DFT results

Co2Sr2O5 [No. 46] was studied in HSE06+D3, where its theoretical least direct gap equals 2.66 eV.

In the lab, Cu2ZnGeSe4 (I-4) shows a band gap of 1.38 eV (powder, diffuse reflectance). stannite Cu2ZnGeSe4 [I-42m] (on the r2SCAN structure) was studied in HISS, where its theoretical least direct gap equals 1.22 eV.

Experiment gives VTl3S4 (I-43m) an optical gap of 1.8 eV (optical transmittance edge). VTl3S4 [No. 217] was studied in B3LYP, where its theoretical least direct gap equals 3.31 eV.

Experimentally, CsCl (Pm-3m) has a band gap of 8.3 eV. Within HSE06, α-CsCl [No. 221] (r2SCAN+rVV10 optimized structure) is found to have a theoretical least direct gap of 6.66 eV.

alpha-Li3N was studied in HSE06, where its theoretical least direct gap equals 2.27 eV.

Experiment gives PtS (P42/mmc) an optical gap of 0.8 eV (tetragonal, B17, polycrystal). tetragonal PtS (r2SCAN-optimized structure) was studied in CAM-B3LYP, where its theoretical least direct gap equals 4.76 eV.

When Ga4BaSe7 (Pc) is measured, the band gap is 2.73 eV. Within HSE06 with spin-orbit coupling, Ga4BaSe7 [No. 7] (r2SCAN+rVV10 optimized structure) is found to have a theoretical least direct gap of 2.51 eV.

As measured, Hg3Cs2S4 (Ibam) has a band gap of 2.8 eV. Hg3Cs2S4 [No. 72] was studied in HSEsol, where its theoretical least direct gap equals 2.78 eV.

In experiments on In2CdS4 (Fd-3m), the smallest direct gap is 2.47 eV (300 K, photovoltaic effect). Within B3LYP, spinel In2CdS4 is found to have a theoretical least direct gap of 2.25 eV.

Experimentally, AlH3 (R-3c) has an optical gap of 3.72 eV (powder, UV-vis diffuse reflectance absorption edge). Within r²SCAN0, alpha-AlH3 is found to have a theoretical least direct gap of 4.94 eV.

In experiments on V2Ba3O8 (R-3m), the optical gap is 3.57 eV (powder, diffuse reflectance edge). Within r²SCANh, V2Ba3O8 [No. 166] (r2SCAN-optimized structure) is found to have a theoretical least direct gap of 5.25 eV.

Experiment gives InO3H3 (Im-3) a band gap of 5.17 eV. InO3H3 [No. 148] (r2SCAN-optimized structure) was studied in HISS, where its theoretical least direct gap equals 5.78 eV.

Within B3LYP, Cu2ZnSnS4 [I-4] (on the r2SCAN structure) is found to have a theoretical least direct gap of 1.57 eV.

Within HSE06, corrected for spin-orbit coupling, Bi2ZnB2O7 [Pba2] is found to have a theoretical least direct gap of 3.70 eV.

La2O2Te [No. 139] (r2SCAN-optimized structure) was studied in HSE06 with spin-orbit coupling, where its theoretical least direct gap equals 2.76 eV.

As measured, KBiSe2 (alloy, Fm-3m) has a band gap of 0.84 eV (diffuse reflectance). KBiSe2 [R-3m] (on the r2SCAN+rVV10 structure) was studied in HSE06, where its theoretical least direct gap equals 2.10 eV.